Simulation summary

[r2SCAN] BiLa₄NP₂ (Cmcm): lattice parameter a = 4.299 Å, b-axis lattice constant = 14.68 Å, c lattice constant = 14.79 Å
[r2SCAN] Cd₂HgMgSe₄ (I4̄2m), Sb_Hg defect, 1 in every 5 substituted: lattice parameter a = 6.161 Å, c lattice constant = 12.11 Å
[r2SCAN] orthorhombic B₂Ru, Al_B defect, 1 in every 16 substituted: lattice parameter a = 2.943 Å, b-axis lattice constant = 4.695 Å, c lattice constant = 4.074 Å, average distance from the dopant site to its 3 nearest neighbors = 2.125 Å, change in average atomic volume = 4.678 %
[r2SCAN] Ir₃Si (I4/mcm), Ta_Ir defect (13-fold site), 1 in every 24 substituted: lattice parameter a = 5.269 Å, c lattice constant = 7.988 Å, average distance from the dopant site to its 13 nearest neighbors = 2.758 Å, change in average atomic volume = 1.074 %
[r2SCAN] Cd₃MgSe₂Te₂ (P3m1), Cl_Se defect (site 1 of 4), 1 in every 12 substituted: lattice parameter a = 4.487 Å, c lattice constant = 29.19 Å, average distance from the dopant site to its 4 nearest neighbors = 2.837 Å, change in average atomic volume = 0.997 %
[r2SCAN] Hf3Ni2Si4 (C2/m): lattice parameter a = 9.559 Å, b-axis lattice constant = 3.905 Å, c lattice constant = 7.592 Å, D_calc = 9.485 g/cm3, mean NN distance = 2.386 Å, lattice angle β of the conventional cell = 109.0 °
[r2SCAN] CuAl2-type NiTa₂, In_Ni defect, 1 in every 8 substituted: lattice parameter a = 6.262 Å, c lattice constant = 4.877 Å, average distance from the dopant site to its 10 nearest neighbors = 2.718 Å, change in average atomic volume = 3.101 %
[PBEsol] PdNi5 (P-62m): lattice parameter a = 4.353 Å, c lattice constant = 4.092 Å, D_calc = 9.886 g/cm3, mean NN distance = 2.480 Å, separation of the closest pair of atoms = 2.462 Å
[r2SCAN] Al₄NiPtRu₂ (P4mm), Pd_Ru defect (14-fold site), 1 in every 8 substituted: lattice parameter a = 3.019 Å, c lattice constant = 11.59 Å, average distance from the dopant site to its 14 nearest neighbors = 2.776 Å, change in average atomic volume = 0.239 %
[r2SCAN] wurtzite GaAs (P63mc): lattice parameter a = 3.994 Å, c lattice constant = 6.582 Å [measured: a = 3.989, c = 6.564 Å (powder)]
[PBEsol] Bi₅Ca₄Sb₃Sn₈ (Cm) (remark: doubtful: the k-mesh, or the interpolation on it, may be too coarse): lattice parameter a = 9.513 Å, b-axis lattice constant = 9.092 Å, c lattice constant = 13.13 Å
[rVV10] Br₆FeZr (C2/m): lattice parameter a = 6.602 Å, b-axis lattice constant = 11.44 Å, c lattice constant = 6.233 Å